Computed values

r2SCAN+rVV10 predicts that WMo2Te6 (Pmn21) has a formation energy per atom of -0.23 eV/atom. r2SCAN predicts that half-Heusler TaIrSn(110) has an electron work function of 4.51 eV. a Pourbaix diagram (r2SCAN, with tabulated energies of ions and oxides) gives Mn₂Pt₅Cu (Cmmm) (pH: 0) a Pourbaix decomposition energy at pH 0 and 0.7 V of 0.68 eV/atom, a mole fraction of constituent elements other than O and H leached or evolved as gas at 0.7 V, pH 0 of 38 % and a volume ratio of oxygen-containing solid products to the parent phase at pH 0 and 0.7 V of 0.0. r2SCAN predicts that Cs₄Ta₇Se₁₄ (P6̄) has a volume per atom of 27.4 Å^3/atom. r2SCAN+rVV10 gives Bi₂Sn₅O₁₃(101̄) (P1̄) (remark: may be polar) a specific surface energy of 1.29 J/m². HSE06 predicts that InGa₂AsSe₃ (Pmm2) has a computed minimum direct band gap of 1.27 eV and a computed fundamental gap including spin–orbit effects of 1.24 eV. r2SCAN+rVV10 predicts that RePt2 (P-3m1) has a theoretical density of 21.50 g/cm^3, a signed distance to the hull of all other phases (positive above) of 99 meV/atom, an E_coh of 6.82 eV/atom and a D(EF) of 0.88 per eV per atom. r2SCAN+rVV10 gives cubic perovskite CsMgCl₃ (Pm3̄m) a volume per atom of 25.5 Å^3/atom. r2SCAN gives Be₂GeO₄(101) (I4̄2d) a specific surface energy of 1.27 J/m². r2SCAN gives KSr₂Ti₂TaN₆ (P4/nmm) a computed minimum direct band gap of 0.65 eV. r2SCAN predicts that Be₂SiS₂Br₄ (Ibam) has a theoretical density of 2.83 g/cm^3, a signed distance to the hull of all other phases (positive above) of 28 meV/atom and an E_coh of 3.64 eV/atom. r2SCAN+rVV10 predicts that Sr₃SnS₄ (Pmmm) has a volume per atom of 26.6 Å^3/atom. HSE06 predicts that Ti₂TaO₂N₃ (Cmcm) has a formation energy per atom of -2.07 eV/atom. r2SCAN predicts that Na₁₄Tl(001) (P4₂/mnm) has a specific surface energy of 0.24 J/m². r2SCAN+rVV10 gives Sr8PtBi5 (I-4) a formation energy per atom of -1.03 eV/atom. r2SCAN+rVV10, harmonic gives Ba₁₀CuB₅N₁₂ (I4̄2m) a min. optical phonon freq. at Γ (DFT-r2SCAN, neg. if imag.) of -7 cm-1, a highest zone-centre mode frequency from r²SCAN, neglecting LO–TO splitting of 1710 cm-1 and a maximum phonon frequency (r2SCAN) of 1715 cm-1.